Computed values

monoclinic LuSbAs (space group C2), +3% uniaxial strain along [010]; GGA-PBEsol; average volume per atom: 23.3 A^3/atom
tetragonal WSeO₆ (space group P4mm), on the lattice of WMoO6; GGA-PBE; DOS near E_F (about ±0.2 eV): 0.382 states/eV per atom
rhombohedral CaBi₂SnO₆ (space group R-3), -1.5% biaxial strain in the (0001) plane; SCAN (remark: doubtful); harmonic mean of the directional hole effective masses: 4.000 m_e
rhombohedral GaP (space group R-3m); GFN1-xTB (tight binding); Voigt–Reuss–Hill shear modulus: 32.55 GPa; Hill Young's modulus E_H: 82.63 GPa; elastic stiffness coefficient c11: 93.72 GPa; elastic stiffness coefficient c12: 34.89 GPa; elastic stiffness coefficient c13: 35.02 GPa; elastic stiffness coefficient c33: 151.8 GPa; vs experimental value: GaP (F-43m): shear modulus = 56.5 GPa, Young's modulus = 140 GPa
trigonal HfTe₂ (space group P-3m1); vdW-DF; DOS near E_F (about ±0.2 eV): 0.143 states/eV per atom
HfSiC2 (space group P63mc), -3% uniaxial strain along [11-20]; GGA-PBEsol; unit cell dimension a: 3.331 Å; cell length c: 10.84 Å; volumetric mass density: 7.486 g cm⁻³; mean nearest-neighbor separation: 1.936 Å; shortest Si–neighbor distance in the first coordination shell: 1.857 Å; longest Si–X distance (X = first-shell neighbor): 2.006 Å
beta-SbO₂; PW91; calculated lowest direct bandgap: 1.921 eV; vs experimental value: SbO2 (Pna21): band gap = 3.26 eV (powder, UV-vis absorption at room temperature)
CuPt-ordered In₀.₅Ga₀.₅P (space group R3m), at 1.5 GPa; GFN1-xTB (tight binding); lowest optical-branch frequency at the BZ center (negative for an imaginary mode): 50.79 cm^-1
hexagonal LiAg₃ (space group P6₃/mmc), +1% biaxial strain in the (0001) plane; PBE+D3(BJ)-ATM; average volume per atom: 16.4 A^3/atom
tetragonal NaMgAs (space group P4/nmm), at 0.5 GPa; HSE06@PBE; calculated lowest direct bandgap: 1.807 eV
tetragonal Cu₉InSnSb (space group P4mm); GGA-PBE; DOS near E_F (about ±0.4 eV): 0.300 states/eV per atom
marcasite-type RuSb₂, -2% biaxial strain in the (001) plane; rev-vdW-DF2; average volume per atom: 21.8 A^3/atom; vs experimental value: unstrained RuSb2 (Pnnm): volume = 21.05 Å³/atom (diffraction)